Simulation summary

| Compound | Symmetry | Case | Theory | Remark | Result | experiment |
|---|---|---|---|---|---|---|
| gallium lead silicide Ga$_4$PbSi | R3m | substitutional arsenic on the lead site (As$_{Pb}$), substituted fraction x = 1/4 | PBEsol | - | lattice parameter along the a axis 3.975 Å; lattice constant c 26.65 Å; mean dopant-site bond length (CN = 7) 2.716 Å; lattice volume change on a per-atom basis -2.401 % | - |
| tantalum vanadium carbide Ta$_4$VC$_5$ | R-3m | substitutional niobium on the tantalum site (Nb$_{Ta}$) (site 2 of 2), substituted fraction x = 1/16 | PBEsol | doubtful: the cells may differ in a second way, such as a distortion that only some of them made, so their differences needn't come from the stated change | lattice parameter along the a axis 3.109 Å; lattice constant c 37.76 Å; mean dopant-site bond length (CN = 6) 2.227 Å; lattice volume change on a per-atom basis 0.079 % | - |
| Mg2SiO4 | Fd-3m | Ag substituting for Mg, 1 in 16 | PBE | - | lattice parameter along the a axis 8.193 Å; mean dopant-site bond length (CN = 6) 2.251 Å; lattice volume change on a per-atom basis 1.628 % | - |
| silver subfluoride (Ag2F) | P-3m1 | - | PBEsol | - | lattice parameter along the a axis 2.941 Å; lattice constant c 5.735 Å; ρ 9.070 g/cc; mean distance to the closest neighbouring atom 2.451 Å; shortest interatomic distance 2.451 Å | a = 2.989 Å (anti-CdI2 type), density = 8.57 g/cm³ |
| matlockite PbFCl | P4/nmm | - | LDA | - | lattice parameter along the a axis 4.015 Å; lattice constant c 7.066 Å; ρ 7.629 g/cc; mean distance to the closest neighbouring atom 2.666 Å; shortest interatomic distance 2.489 Å | a = 4.1, c = 7.22 Å (matlockite, single crystal, X-ray rotation and Laue), density = 7.111 g/cm³ (matlockite, X-ray density) |
| β-tin(IV) nitride | - | substitutional gallium on the tin site (Ga$_{Sn}$), substituted fraction x = 1/12 | r2SCAN | - | lattice parameter along the a axis 8.818 Å; lattice constant c 3.411 Å; mean dopant-site bond length (CN = 4) 1.939 Å; lattice volume change on a per-atom basis -1.453 % | - |
| zirconium mononitride | P6$_3$/mmc | substitutional carbon on the nitrogen site (C$_{N}$), C doping level: 5.56% | r2SCAN | - | lattice parameter along the a axis 3.193 Å; lattice constant c 5.493 Å; mean dopant-site bond length (CN = 6) 2.294 Å; lattice volume change on a per-atom basis 0.464 % | - |
| hcp aluminium | - | indium substitutional (In$_{Al}$), substituted fraction x = 1/48 | r2SCAN | - | lattice parameter along the a axis 2.825 Å; lattice constant c 4.674 Å; mean dopant-site bond length (CN = 12) 2.903 Å; lattice volume change on a per-atom basis 1.315 % | - |
| Cu3Se2 | P-421m | - | PBEsol | - | lattice parameter along the a axis 6.236 Å; lattice constant c 4.336 Å | a = 6.402, c = 4.276 Å (umangite, tetragonal) |
| zinc(II) sulfide | Cm | substitutional iodine on the sulfur site (I$_{S}$) (site 4 of 5), substituted fraction x = 1/15 | PBE | - | lattice parameter along the a axis 6.765 Å; cell length b 3.905 Å; lattice constant c 16.20 Å; mean dopant-site bond length (CN = 4) 2.818 Å; lattice volume change on a per-atom basis 5.103 % | - |
| BaSrTi2O6 | P4mm | P substituting for O (site 2 of 4), 1 in 24 | PBE | - | lattice parameter along the a axis 3.949 Å; lattice constant c 8.666 Å; average distance from the dopant site to its nearest neighbor 2.269 Å; lattice volume change on a per-atom basis 5.165 % | - |
| PbMgSeTe | R3m | - | r2SCAN | - | lattice parameter along the a axis 4.244 Å; lattice constant c 21.32 Å | - |
| ordered Sn$_{0.2}$Si$_{0.3}$Ge$_{0.5}$ | Cm | substitutional bismuth on the silicon site (Bi$_{Si}$) (site 3 of 3), substituted fraction x = 1/9 | PBEsol | - | lattice parameter along the a axis 7.188 Å; cell length b 4.142 Å; lattice constant c 16.89 Å; mean dopant-site bond length (CN = 4) 2.757 Å; lattice volume change on a per-atom basis 2.932 % | - |
| FeB4 | Pnnm | - | PBEsol | - | lattice parameter along the a axis 4.479 Å; cell length b 5.274 Å; lattice constant c 2.992 Å; ρ 4.655 g/cc; mean distance to the closest neighbouring atom 1.760 Å; shortest interatomic distance 1.702 Å | a = 4.579, b = 5.298, c = 2.999 Å (orthorhombic Pnnm, single crystal X-ray diffraction, on the paper's own axes) |
| molybdenum diboride | P6$_3$/mmc | substitutional carbon on the boron site (C$_{B}$) (site 2 of 3), C doping level: 3.12% | PBE | - | lattice parameter along the a axis 3.010 Å; lattice constant c 14.03 Å; mean dopant-site bond length (CN = 3) 1.692 Å; lattice volume change on a per-atom basis -0.333 % | - |
| ordered NiGe$_{0.5}$Si$_{0.5}$ | Pmc2$_1$ | - | PBEsol | - | lattice parameter along the a axis 3.425 Å; cell length b 5.626 Å; lattice constant c 5.178 Å; ρ 7.262 g/cc; mean distance to the closest neighbouring atom 2.292 Å; shortest interatomic distance 2.268 Å | - |
| Ge$_3$C | P3m1 | - | PBEsol | - | lattice parameter along the a axis 3.589 Å; lattice constant c 6.133 Å | - |
| CuInPI | I2$_1$2$_1$2$_1$ | substitutional nickel on the copper site (Ni$_{Cu}$), substituted fraction x = 1/8 | PBE | - | lattice parameter along the a axis 5.823 Å; cell length b 6.093 Å; lattice constant c 12.56 Å; mean dopant-site bond length (CN = 2) 2.168 Å; lattice volume change on a per-atom basis -0.891 % | - |
| ordered Ge$_{0.3}$Si$_{0.7}$ | C2 | - | PBE | - | lattice parameter along the a axis 12.39 Å; cell length b 5.544 Å; lattice constant c 8.764 Å | - |
| wurtzite aluminium antimonide | - | - | r2SCAN | - | lattice parameter along the a axis 4.359 Å; lattice constant c 7.184 Å; ρ 4.179 g/cc; mean distance to the closest neighbouring atom 2.675 Å; shortest interatomic distance 2.675 Å | AlSb (zincblende, F-43m): density = 4.3 g/cm³ (300 K) |
| ordered Ta$_{0.25}$Nb$_{0.75}$N | Pmm2 | - | PBEsol | - | lattice parameter along the a axis 2.932 Å; cell length b 5.723 Å; lattice constant c 5.078 Å | - |
| strontium hafnium zirconium oxide Sr$_2$HfZrO$_6$ | P4/mmm | - | PBE | - | lattice parameter along the a axis 5.879 Å; lattice constant c 4.156 Å; ρ 6.253 g/cc; mean distance to the closest neighbouring atom 2.246 Å; average distance from Zr to its 6 nearest neighbors 2.085 Å | - |
| lanthanum zirconium oxide | Fd-3m | - | PBE | - | lattice parameter along the a axis 10.86 Å | a = 10.795 Å (powder XRD at ambient conditions) |
| spinel germanium(IV) nitride | - | substitutional aluminum on the germanium site (Al$_{Ge}$) (4-fold site), substituted fraction x = 1/12 | PBE | - | lattice parameter along the a axis 8.316 Å; mean dopant-site bond length (CN = 4) 1.925 Å; lattice volume change on a per-atom basis 0.151 % | - |
| ordered WS$_{1.75}$Se$_{0.25}$ | P3m1 | - | PBE+D3(BJ) | - | lattice parameter along the a axis 3.169 Å; lattice constant c 24.44 Å | - |
| BaCd$_2$SbBi | P3m1 | - | PBE | - | lattice parameter along the a axis 4.933 Å; lattice constant c 8.220 Å; ρ 6.642 g/cc; mean distance to the closest neighbouring atom 3.094 Å; shortest interatomic distance 2.969 Å | - |
| In2Ga2AlP5 | Cm | Pb substituting for In (site 1 of 2), 1 in 6 | PBEsol | - | lattice parameter along the a axis 6.907 Å; cell length b 3.982 Å; lattice constant c 16.56 Å; mean dopant-site bond length (CN = 4) 2.638 Å; lattice volume change on a per-atom basis 1.526 % | - |
| W3MoSe5Te3 | P3m1 | - | rev-vdW-DF2 | - | lattice parameter along the a axis 3.388 Å; lattice constant c 26.91 Å | - |
| ordered Ta$_{0.75}$Nb$_{0.25}$S$_2$ | C2/m | - | PBE+D3(BJ) | - | lattice parameter along the a axis 23.86 Å; cell length b 3.329 Å; lattice constant c 5.763 Å; conventional unit cell angle β 94.40 ° | - |
| Nb$_2$CSn MAX phase | P6$_3$/mmc | - | r2SCAN | - | lattice parameter along the a axis 3.266 Å; lattice constant c 13.77 Å | a = 3.247, c = 13.771 Å (293 K, powder X-ray diffraction) |
| Pb$_2$CdS$_2$Se | P3m1 | - | PBE | - | lattice parameter along the a axis 4.176 Å; lattice constant c 10.21 Å | - |
| hafnium germanate | Pmn2$_1$ | - | PBEsol | - | lattice parameter along the a axis 3.076 Å; cell length b 9.298 Å; lattice constant c 4.617 Å | - |